Simulation summary

Ba₂Bi₃KO₉ (P3̄m1, No. 164) by r2SCAN meta-GGA -> computed band gap 0.00 eV
hexagonal B₂Ti, isolated Ag solute atom by r2SCAN meta-GGA -> dissolution energy of silver 3.69 eV, heat of solution of silver at its solubility limit 3.69 eV, Ag-induced volume change per dopant atom 5.3 Å^3
Bi₂O₂Se (I4/mmm, No. 139) by HSE06 with spin-orbit coupling -> E_g,dir − E_g (HSE06+SOC) 0.88 eV, decrease in the HSE06 bandgap on including SOC 0.28 eV
Ir₂Mg₃O₉ (R3̄c, No. 167) by r2SCAN meta-GGA -> computed direct gap E_g^dir 1.06 eV
IrOY₃ (Cmcm, No. 63) by r2SCAN+rVV10 -> magnetic moment per atom 0.00 μB per atom
HgMgTe₂ (R3m, No. 160) by Slack's formula on r2SCAN's elastic constants -> phonon thermal conductivity at room temperature (Slack model) 1.4 W/m·K
C₈Sc₁₅V (P3m1, No. 156) by r2SCAN meta-GGA -> computed band gap 0.00 eV
GeO₄Ti (Cmmm, No. 65), (100)-oriented surface by G0W0 from r2SCAN, with the vacuum from r2SCAN -> ionization energy (G0W0) 8.70 eV, depth of the G0W0 quasiparticle conduction band edge below the vacuum level 5.51 eV
Os₂Sc₃Tl (P3̄m1, No. 164) by r2SCAN meta-GGA -> atomic volume 18.2 Å^3/atom
S₄SrY₂ (Pnma, No. 62) by r2SCAN meta-GGA -> magnetic moment per atom 0.00 μB per atom
Mn₃Zn₁₁ (Immm, No. 71) by r2SCAN meta-GGA -> density 7.14 g/cm3, energy relative to the most stable decomposition products 55 meV/atom, atomisation energy per atom 1.87 eV atom⁻¹, total density of states (TDOS) at E_F 0.30 per eV per atom
Ga₁₆Ir₇Zr₆ (Fm3̄m, No. 225) by r2SCAN meta-GGA -> atomic volume 16.2 Å^3/atom
FeLi₂O₈S₂ (P2₁/c, No. 14) by r2SCAN+U -> ΔE_f -1.90 eV atom⁻¹
OZn₂Zr₄ (C2/m, No. 12), (311̄)-oriented surface by r2SCAN meta-GGA -> ΔE_H* (r2SCAN) -1.29 eV
perovskite HfS₃Sr (Pnma, No. 62) by r2SCAN meta-GGA -> splitting between the lowest and next conduction bands at the conduction band minimum 0.01 eV, closest approach in energy of the top valence band to the next lower band around the VBM 0.00 eV, hole effective mass in the lightest direction 0.50 m0, maximum eigenvalue of the hole effective-mass tensor 0.88 m0, absolute VBM offset between spin channels 0.00 eV, energy separation to the next band at the valence band maximum 0.04 eV
Cs₅Hg₁₉ (I4/m, No. 87) by r2SCAN+rVV10 -> ΔE_f -0.24 eV atom⁻¹
AsS₂ (P2₁, No. 4) by a fit to the RPA's screening (on r2SCAN's bands) -> inverse screening length μ 1.24 Å⁻¹
MnNa₂O₈SrV₂ (P2₁/c, No. 14), silicon at an interstitial site by r2SCAN+U (remark: with one V atom pushed out of its site, with the framework broken) -> binding energy of a single interstitial Si atom 0.20 eV
SrCa5O6 (C2/m) by r2SCAN meta-GGA -> atomic volume 14.3 Å^3/atom
In₂S₄Te (I4/m, No. 87) by r2SCAN+rVV10, without spin-orbit coupling, over all directions -> electron effective mass m* 0.33 m0
chalcopyrite GaLiTe₂ by an optimally tuned hybrid (PBE-based) -> short-range HFX fraction α_SR (tuned) 35.0 %, spread Ω of the Wannier function used in the optimal tuning 2.85 Å²
Gd₂OS₂ (Pnma, No. 62) by r2SCAN meta-GGA -> density 6.35 g/cm3, energy relative to the most stable decomposition products 7 meV/atom, atomisation energy per atom 6.24 eV atom⁻¹
Cl₆O₄Pr₃Ta (P6₃/m, No. 176) by G0W0 from r2SCAN (remark: 4f levels left out) -> computed electronic energy gap E_g in the G0W0 approximation 6.33 eV
NiAs-type AlP (P6₃/mmc, No. 194) by r2SCAN meta-GGA -> contribution of {0001} to the surface area of the equilibrium crystal shape (ECS) 0.0 %
CuPr₃Si₃ (Imm2, No. 44), (001)-oriented surface by r2SCAN+rVV10 -> surface energy per unit area 0.87 J/m^2
Cu3Au-type Pt₃Sc by r2SCAN meta-GGA -> ΔE_f -1.12 eV atom⁻¹ [experiment: formation enthalpy -380 kJ/mol]
Ga₅GeSb₃Te (P1, No. 1) by the study of doping limits (r2SCAN+rVV10, against HSE06's band edges) -> E_F − E_V at the p-type doping limit -0.04 eV, E_C − E_F at the n-type doping limit 0.60 eV
In₂S₂Te (Cc, No. 9) by r2SCAN+rVV10 -> density 4.77 g/cm3, energy relative to the most stable decomposition products 64 meV/atom, atomisation energy per atom 3.38 eV atom⁻¹
Ti₂₇C₂₇H (P3m1, No. 156), no spin by r2SCAN meta-GGA -> atomic volume 10.0 Å^3/atom
Al₂NpPd₅ (I4/mmm, No. 139) by r2SCAN meta-GGA -> atomic volume 16.1 Å^3/atom
Ga₄Pd₆Y (P6̄m2, No. 187) by r2SCAN meta-GGA -> ΔE_f -0.79 eV atom⁻¹
In₃₂O₄₇Se (C2, No. 5) by r2SCANh -> atomic volume 12.8 Å^3/atom